Q: What does PET-OMat-S (machine-learned potential) give for the point defect Ge(As) in YFe₄As₂ (P4₂/mnm, no. 136) (1 in 8)?
A: The substitution energy E_sub is 0.38 eV.

Q: What does DFT-HSE06 give for Cd2ZnS3 (Pmn21)?
A: The calculated minimum vertical band gap is 2.311 eV.

Q: What does BLYP+U give for thortveitite-type manganese(II) pyroarsenate(110) surface (5.2 Å film) (remark: not the ground state; doubtful: it includes the strain energy of another functional's geometry)?
A: The specific surface energy is 0.31 J/m2.

Task: estimate the rev-vdW-DF2 result for vanadium on the Mn site in PbMn₂O₆ (P3̄1m, no. 162) (1 in 6) (remark: not the ground state).
Answer: density of states within about 0.4 eV of the Fermi energy 0.299 states/eV per atom, degree of spin polarisation around EF 40.50 %, total spin moment per cell 14.03 Bohr magnetons and maximum site-projected spin moment 2.516 Bohr magnetons

Q: What does PET-MAD-S 1.6 (machine-learned potential) give for Ir₂SnPb₇ (Cm, no. 8)?
A: The volume is 26.6 Å³ per atom.

Q: What does DFT-r2SCAN give for Zn₃BeS₂Te₂ (Pm, no. 6)?
A: The volume is 22.5 Å³ per atom.

Q: What does DFT-HSE06 give for Sr₂CaZn₉(100) surface (C2/m, no. 12) (9.0 Å film) (remark: doubtful)?
A: The density of states within about 0.2 eV of the Fermi energy is 0.443 states/eV per atom.

Task: estimate the DFT (LDA) result for MoCu₄(110) surface (I4/mmm, no. 139) (5.4 Å film).
Answer: density of states within about 0.2 eV of the Fermi energy 0.756 states/eV per atom

Q: What does r2SCAN-L give for the point defect As(N) in Nb₂CN (Cmc2₁, no. 36) (1 in 8)?
A: The density of states within about 0.4 eV of the Fermi energy is 0.551 states/eV per atom.

Task: estimate the DFT-PBEsol result for KTl₂F₇ (Cmmm, no. 65) (remark: doubtful).
Answer: hole effective mass (harmonic mean over directions) 2.550 m_0

Q: What does DFT-r2SCAN give for Ga₅AlP₄As₂(010) surface (Cm, no. 8) (17.5 Å film)?
A: The specific surface energy is 0.79 J/m2.

Task: estimate the DFT (LDA) result for the point defect Ir(Sn) (6-fold site) in Sn₃O₄ (tritin tetroxide) (P2₁/c, no. 14) (1 in 12).
Answer: calculated maximum bandgap in the neighbourhood of the Fermi energy 0.991 eV and calculated energy gap between occupied and unoccupied states 0.064 eV
In the lab, Sn3O4 (P21/c) shows a band gap of 2.46 eV (powder, nanostructure, UV-vis diffuse reflectance).

Task: estimate the EV93 result for Li₂PbGeS₃Se(010) surface (Cm, no. 8) (13.8 Å film).
Answer: calculated Eg 2.38 eV

Q: What does DFT-PBEsol give for CoCrP₂(010) surface (P2₁/m, no. 11) (7.7 Å film)?
A: The average nearest-neighbor distance is 2.197 Å, the film thickness (nucleus to nucleus) is 6.248 Å and the shortest interatomic contact is 2.080 Å.

Q: What does PBEsol+DMFT give for Cr₂C (dichromium carbide) (I4/mcm, no. 140)?
A: The highest long-lived on-site d-electron moment in the paramagnetic (PM) phase is 0.223 Bohr magnetons, the maximum equal-time d-shell moment is 1.889 Bohr magnetons and the quasiparticle mass renormalization is 1.250.

Task: estimate the MS1 result for a neutral Ge-on-Mg antisite in MgLaRu2Ge2 (P4mm) (24-atom cell, from the pure elements) (remark: doubtful: it includes the strain energy of another functional's geometry).
Answer: energy of formation 0.83 eV

Q: What does PBEsol+DMFT give for Ca₆VO₈ (I4/mmm, no. 139)?
A: The highest long-lived on-site d-electron moment in the paramagnetic (PM) phase is 1.005 Bohr magnetons and the maximum equal-time d-shell moment is 1.528 Bohr magnetons.

Q: What does TM give for the point defect Hᵢ× in Cd₆HgTe₇ (P1, no. 1) (28-atom cell)?
A: The calculated maximum bandgap in the neighbourhood of the Fermi energy is 0.625 eV and the calculated energy gap between occupied and unoccupied states is 0.000 eV.

Task: estimate the vdW-DF-C09 result for a (112̄0) slab of KZrTe₂ (about 8 Å thick (on the ordered crystal's own axes), with Rb for the outermost K).
Answer: workfunction 2.98 eV

Task: estimate the r2SCAN+SOC result for MgHf₂C(112̄0) surface (R3̄m, no. 166) (6.5 Å film) (remark: doubtful: it includes the strain energy of another functional's geometry).
Answer: specific surface energy 2.18 J/m2

Q: What does DFT-r2SCAN give for Pt₇Cu (Fm3̄m, no. 225)?
A: The density of states within about 0.4 eV of the Fermi energy is 1.132 states/eV per atom.

Task: estimate the DFT-PBEsol result for a (110) film of Zr3Fe2Rh (about 9 Å thick ({110} on the underlying cubic axes), with Ni for the outermost Fe).
Answer: average nearest-neighbor distance 2.615 Å, geometric thickness (center to center of the outermost atoms) 6.925 Å and separation between a replacement atom and the closest atom in the rest of the thin film 2.534 Å

Q: What does DFT-r2SCAN give for TaMnGa₂ (P4/mmm, no. 123)?
A: The lattice parameter a is 3.956 Å and the unit-cell parameter c is 3.882 Å.

Task: estimate the DFT (LDA) result for the (110) surface of Ga2PSb (I-42d) (16.3 Å film).
Answer: conduction band minimum below the vacuum level 4.30 eV